| crystal | symmetry | case | method | remark | result | experimental value |
|---|---|---|---|---|---|---|
| InNbO4 | P-4m2 | - | MACE-MPA-0 (machine-learned potential) | - | average volume per atom 11.7 A^3/atom | InNbO4 (P2/c): volume 11.96 Å³/atom (diffraction) |
| orthorhombic Re3B | Cmcm, no. 63 | +1% uniaxial deformation along [100] | PET-OMat-S (machine-learned potential) | - | energy relative to the unstrained structure 1.245 meV per atom; axial stress under uniaxial loading (tensile positive) 3.163 GPa | - |
| tetragonal LiAuSb | P4/nmm, no. 129 | -3% (100) biaxial strain | MACE-MPA-0 (machine-learned potential) | - | average volume per atom 22.3 A^3/atom | - |
| trigonal AsAlN2 | P3m1, no. 156 | fixed InAlN2 cell | PBEsol | - | mean nearest-neighbour distance 1.955 angstrom; ⟨d_NN⟩ (As site, 4-fold coordination) 2.173 angstrom | - |
| trigonal ordered Mg0.25Zn0.75S0.5Se0.5 | P3m1, no. 156 | -1.5% uniaxial deformation along [0001] | MACE-MPA-0 (machine-learned potential) | without LO-TO splitting | highest phonon wavenumber at q = 0 (without LO–TO splitting) 352 cm⁻¹ | - |
| rhombohedral Ta2MoCo9 | R-3m, no. 166 | +0.8% uniaxial deformation along [0001] | r2SCAN | - | density of states N(E) averaged over approximately E_F ± 0.4 eV 0.834 states/eV per atom | - |
| tetragonal Mn2HgTe3 | I-4m2, no. 119 | collinear AFM, moments changing sign from one (100) plane to the next | HSEsol | - | magnetic moment 0.00 Bohr magnetons per atom | - |
| monoclinic CuFeF3 | P2_1/c, no. 14 | - | PBE+U | - | magnetic moment 0.00 Bohr magnetons per atom | - |
| orthorhombic C3Si5 | Pmm2, no. 25 | - | PET-OMat-S (machine-learned potential) | - | average volume per atom 13.1 A^3/atom | - |
| tetragonal TaO2H | P4/mmm, no. 123 | fixed TaO2F cell | HSE06@PBE | - | theoretical band-gap energy 2.90 eV | - |
| orthorhombic Na3BiO4 | Cmmm, no. 65 | -1.6% (001) biaxial strain | PET-OMat-S (machine-learned potential) | - | energy relative to the unstrained structure 2.732 meV per atom; direction-averaged in-plane stress σ_ip (positive for tension) -2.056 GPa | - |
| rhombohedral MgSiN2 | R-3m, no. 166 | - | PBE | - | average volume per atom 8.7 A^3/atom | - |
| HfNbTi2Si4 | Pmmm | +1.6% biaxial strain in the (100) plane | PBEsol | - | average volume per atom 15.5 A^3/atom | - |
| trigonal MnZn4S5 | P3m1, no. 156 | -2.4% (11-20) biaxial strain | PBEsol | - | magnetic moment 0.50 Bohr magnetons per atom | - |
| tetragonal Ba2CaTeO6 | I4/m, no. 87 | - | LDA | - | average volume per atom 14.3 A^3/atom | - |
| cubic Ta2MoGa | Fm-3m, no. 225 | - | PET-OMat-S (machine-learned potential) | - | heat of formation 0.00 eV per atom | - |
| GaAs | - | 2D form | PBE+D3(BJ) | - | theoretical band-gap energy 0.00 eV | - |
| In2GaAlP4 | P3m1 | P3m1 order with 40% unlike pairs | PBE | - | average volume per atom 23.6 A^3/atom | - |
| tetragonal ordered Cs0.5Rb0.5PbCl3 | P4/mmm, no. 123 | - | PET-OMAD-S+D3(BJ) (machine-learned potential) | - | heat of formation -1.57 eV per atom | - |
| orthorhombic HfSn2GeO8 | Pmmm, no. 47 | biaxially strained by +1.6% in the (100) plane, cell otherwise fixed | LDA | - | theoretical band-gap energy 0.90 eV | - |
| orthorhombic Ni3Cu3Sb2 | Pmm2, no. 25 | - | PBE | - | average volume per atom 14.2 A^3/atom | - |
| tetragonal Y3Ge6N11 | P4bm, no. 100 | biaxially strained by +1.5% in the (001) plane, cell otherwise fixed | PBEsol | doubtful | energy relative to the unstrained structure 3.551 meV per atom | - |
| tetragonal IrRhAl2 | P4/mmm, no. 123 | - | WC | - | density of states N(E) averaged over approximately E_F ± 0.2 eV 0.284 states/eV per atom; mean Fermi speed 4.494 10⁵ m/s | - |
| Al2SbAs | P-4m2 | - | SevenNet-l3i5 (machine-learned potential) | - | bulk modulus B_0 58 GPa | - |
| Hf2CrMoN4 | P4mm | - | PET-OMat-S (machine-learned potential) | not the ground state | single-crystal elastic constant C44 59.01 GPa; ν_VRH 0.306; longitudinal wave velocity of the polycrystalline aggregate 5.941 km/s; polycrystalline shear wave velocity 3.141 km/s; Debye temperature (elastic) 473.7 K | - |
| monoclinic Ga2AlN3 | Cc, no. 9 | -2% (001) biaxial strain | PBE0@PBE | - | theoretical band-gap energy 4.42 eV | Ga2AlN3 (alloy, P63mc): band gap 4.09 eV (film, photoluminescence peak) |
| hexagonal Ba2Mn2Sb2O | P6_3/mmc, no. 194 | -1% (0001) biaxial strain | PBEsol | - | density of states N(E) averaged over approximately E_F ± 0.4 eV 0.497 states/eV per atom; spin polarisation near the Fermi level -43.98 %; maximum site-projected spin moment 4.036 μ_B; energy relative to the unstrained structure 1.906 meV per atom; direction-averaged in-plane stress σ_ip (positive for tension) -1.050 GPa | - |
| tetragonal In4S | P-42_1c, no. 114 | - | PBE | - | density of states N(E) averaged over approximately E_F ± 0.2 eV 0.406 states/eV per atom | - |
| monoclinic SnCO4 | P2_1, no. 4 | - | PBEsol | - | density 4.734 g cm⁻³; mean nearest-neighbour distance 1.587 angstrom; unit-cell parameter a 4.932 angstrom; b-axis length 4.047 angstrom; c 6.844 angstrom; conventional unit cell angle β 90.69 degrees | - |
| tetragonal ZrNbCN | P4/mmm, no. 123 | +2.4% (001) biaxial strain | PBEsol | - | lowest optical-branch frequency at the BZ center (negative for an imaginary mode) 190.5 cm⁻¹ | - |
| Mg2LaCu9 | P63/mmc | - | revPBE | doubtful: it includes the strain energy of another functional's geometry | heat of formation -0.10 eV per atom | - |
| cubic Fe3O4 | F-43m, no. 216 | - | PBE | - | density of states N(E) averaged over approximately E_F ± 0.4 eV 0.681 states/eV per atom; spin polarisation near the Fermi level -50.59 %; maximum site-projected spin moment 3.887 μ_B | Fe3O4 (Fd-3m): ordered moment 3.82 μB (single crystal, for Fe, 298 K, A (tetrahedral) site, 1.2% Ti, room temperature uncertain) |